## Cu12Al (Im-3)
DFT (r2SCAN) results
net magnetic moment μ: 0.00 Bohr magnetons per atom

## Al2K3H6F3 (P6_3/m, no. 176)
r2SCAN+rVV10 results
ΔHf: -1.33 eV atom⁻¹

## BeZnS2 (Cm, no. 8)
DFT (r2SCAN) results
V/N: 16.9 Å³/atom

## Te16O33 (P1, no. 1)
DFT (r2SCAN) results
r2SCAN electronic dielectric constant: 4.79

## Hf5Ir2Cu3AlSn4 (P1), neutral Cu vacancy
DFT (r2SCAN) results
M_tot(with vacancy) − M_tot(pristine): 0.00 μ_B

## ZrHfSe3S (P3m1, no. 156), (10-16)-oriented surface
DFT (r2SCAN) results
γ_surf: 0.35 J/m^2

## SnCo6Sc12 (Im-3, no. 204)
DFT (r2SCAN) results
ΔHf: -0.26 eV atom⁻¹

## LiVO2(OH)2 (P21)
hybrid DFT (HSE06) results
calculated smallest direct band-gap energy Eg,dir: 5.43 eV

## Th5Y (P-3m1, no. 164)
DFT (LDA) results
ρ: 11.68 g/cm³
ΔE vs. competing phases: 10 meV per atom
total DOS at the Fermi energy: 1.17 per eV per atom

## HgW3V (P4/nmm, no. 129)
DFT (r2SCAN) results
shear modulus μ: 83 GPa
E: 214 GPa

## MgTi3V2Si2O16 (C2/m)
DFT (PBEsol) results
shear modulus μ: 60 GPa
E: 147 GPa

## Tc3H (P6_3/mmc, no. 194)
DFT (PBEsol) results
B0: 326 GPa

## Au8Ge5P11 (P1, no. 1)
DFT (r2SCAN) results
ΔHf: -0.11 eV atom⁻¹

## BiSc4Te3 (I4/mmm), (001) surface
r2SCAN+rVV10 results
γ_surf: 0.52 J/m^2

## Ir2CsO4 (P2_1/m, no. 11)
DFT (r2SCAN) results
ρ: 8.24 g/cm³
ΔE vs. competing phases: 37 meV per atom
E_coh: 4.78 eV atom⁻¹
total DOS at the Fermi energy: 0.59 per eV per atom

## BaInO3 (Pm-3m), neutral O vacancy, O-rich
DFT (r2SCAN) results
formation enthalpy: -0.75 eV

## Nb9Ti4Hf3Ge8C12 (R3m, no. 160)
DFT (r2SCAN) results
ΔHf: -0.65 eV atom⁻¹

## HfNb2AlC2 (P63/mmc)
DFT (r2SCAN) results
calculated band gap: 0.00 eV

## Al3Zn2Sb3Te2 (Imm2, no. 44)
r2SCAN+rVV10 results
calculated band gap: 1.70 eV

## ThPt5Al (P4/mmm)
DFT (r2SCAN) results
net magnetic moment μ: 0.00 Bohr magnetons per atom

## Ti2PbO6 (C2/m, no. 12)
G0W0 from r2SCAN results
calculated Eg^QP (G₀W₀): 2.28 eV

## AlMnZr (Cmcm, no. 63)
DFT (r2SCAN) results
B0: 99 GPa

## Sn2Cu6Ni (P3m1, no. 156)
DFT (r2SCAN) results
V/N: 13.5 Å³/atom

## Sr9Tl4Na2O12 (C2/m, no. 12)
r2SCAN+rVV10 results
ΔHf: -2.35 eV atom⁻¹

## TlLaSe2 (P63/mmc)
DFT (r2SCAN) results
B0: 38 GPa

## Fe2Co (I4/mmm), interstitial H
DFT (r2SCAN) results
remark: in a cell of 15 atoms
single-atom hydrogen binding energy in the host: -0.50 eV
V(host + one H atom) − V(host): 3.3 Å^3

## epsilon-MoO3
optB86b-vdW results
ΔHf: -2.03 eV atom⁻¹
measured: MoO3 (Pnma): formation enthalpy = -770 kJ/mol (298 K)

## YIrO3 (R-3)
hybrid DFT (HSE06) results
calculated smallest direct band-gap energy Eg,dir: 3.49 eV
ρ: 8.74 g/cm³

## Ta16CrZn7O48 (Cmmm, no. 65), (110)-oriented surface
DFT (r2SCAN) results
γ_surf: 1.12 J/m^2

## PtSi (I4/mcm, no. 140)
DFT (r2SCAN) results
V/N: 19.6 Å³/atom
measured: PtSi (Pnma): volume = 14.95 Å³/atom (diffraction)

## Ba2IrO4 (I4/mmm)
DFT (r2SCAN) results
calculated band gap: 0.00 eV
measured: Ba2IrO4 (I4/mmm): band gap = 0.11 eV (film, 295 K, optical absorption edge)

## CuAgSb2Se4 (P2_1/m, no. 11)
r2SCAN+D4 results
V/N: 25.1 Å³/atom